First-principles data

Formula	Space group	Case	Method	Result	lab value
SrCd2As2	P-3m1, trigonal	-	HSE06	cell length a 4.482 Å; lattice parameter c 7.449 Å; crystal density 5.924 g/cm3; average nearest-neighbor distance 2.822 Å; average distance d_avg from Sr to the 6 nearest atoms 3.194 Å	a = 4.46, c = 7.42 Å
V2Au	Fmmm, orthorhombic	-	r²SCAN	cell length a 3.300 Å; lattice constant b 4.142 Å; lattice parameter c 12.81 Å; crystal density 11.33 g/cm3; average nearest-neighbor distance 2.583 Å; average distance d_avg from V to the 12 nearest atoms 2.751 Å	-
Ba2TiSnS6	P4mm, tetragonal	-	r²SCAN	cell length a 4.748 Å; lattice parameter c 5.724 Å; crystal density 4.076 g/cm3; average nearest-neighbor distance 2.522 Å; average distance d_avg from Ti to the 6 nearest atoms 2.571 Å; average distance d_avg from Sn to the 6 nearest atoms 2.636 Å	-
Ge3Si	P21/m	under +2% of biaxial strain in the (001) plane ({10-10} on the underlying hexagonal axes)	PBEsol	cell length a 6.656 Å; lattice constant b 4.041 Å; lattice parameter c 6.788 Å	-
Ba2SrO3	Fddd, orthorhombic	point defect Cl_O (site 1 of 2), substitution level 1/12	r²SCAN	cell length a 7.731 Å; lattice constant b 10.98 Å; lattice parameter c 23.33 Å; mean dopant–neighbour distance over the 6 closest atoms 2.982 Å; ΔV_atom/V_atom 3.791 %	-
2H-SnS2	P-3m1, trigonal	point defect Ge_Sn, substitution level 1/9	r2SCAN+D3(BJ)	cell length a 3.632 Å; lattice parameter c 5.959 Å; mean dopant–neighbour distance over the 6 closest atoms 2.446 Å; ΔV_atom/V_atom -1.381 %	-
HfSnPt2Se8	P-1, triclinic	point defect Sb_Sn, substitution level 1/4	r2SCAN+rVV10	cell length a 3.750 Å; lattice constant b 6.582 Å; lattice parameter c 12.01 Å; mean dopant–neighbour distance over the 6 closest atoms 2.779 Å; ΔV_atom/V_atom -0.063 %	-
NaLi2InF6	R3, rhombohedral	point defect Zn_Li (site 1 of 2), substitution level 1/8	r²SCAN	cell length a 5.341 Å; lattice parameter c 14.17 Å; mean dopant–neighbour distance over the 3 closest atoms 1.982 Å; ΔV_atom/V_atom 0.823 %	-